Computed values

boron nitride (BN) [#187] / rev-vdW-DF2 / calculated E_g^dir 4.409 eV; vs experiment: BN (hexagonal (layered), P63/mmc): smallest direct gap = 6.42 eV (film, 300 K, photocurrent excitation spectroscopy)